Simulation summary

Crystal, Space group, Case, Theory, Remark, Result, measured
Pb4Zr3TiO12, Cm, "S substituting for O (site 2 of 7), 4.17% S", GW (G₀W₀@r2SCAN), -, calculated max. energy gap near EF 3.004 eV; calculated electronic gap between occupied and empty levels 3.004 eV, -
ordered In0.75Al0.25As, P-4m2, -, DFT-HSE06, -, calculated max. energy gap near EF 0.878 eV; calculated electronic gap between occupied and empty levels 0.878 eV, -
Sn2HfS3Se3, -, "neutral point defect Sn_{S} (next to 3 Sn) in a sheet, supercell of 27 atoms", TM, -, calculated max. energy gap near EF 0.329 eV; calculated electronic gap between occupied and empty levels 0.329 eV, -
BaGe7P12, R-3, "point defect Pb_{P} (site 1 of 2), substitution level 1/24", optB88-vdW, -, calculated max. energy gap near EF 0.852 eV; calculated electronic gap between occupied and empty levels 0.000 eV, "undoped BaGe7P12 (R-3): band gap 1.6 eV (powder, diffuse reflectance)"
MgHgSe2, P1, "neutral Hg vacancy (site 1 of 2), 32-atom cell", HLE17, -, calculated max. energy gap near EF 1.326 eV; calculated electronic gap between occupied and empty levels 1.326 eV, -
rutile titanium dioxide, -, -, HISS, -, calculated max. energy gap near EF 4.099 eV; calculated electronic gap between occupied and empty levels 4.099 eV, band gap 3.0 eV (rutile)
K2PbCr2O8, R-3m, "neutral O vacancy (site 2 of 2), 26-atom cell", DD-r2SCANH, doubtful, calculated max. energy gap near EF 2.418 eV, -
wurtzite gallium phosphide, -, "point defect Au_{Ga}, substitution level 1/18", DFT-HSE06, -, calculated max. energy gap near EF 1.739 eV; calculated electronic gap between occupied and empty levels 0.000 eV, "GaP (P63mc): band gap 2.19 eV (nanostructure, film, 10 K, photoluminescence excitation)"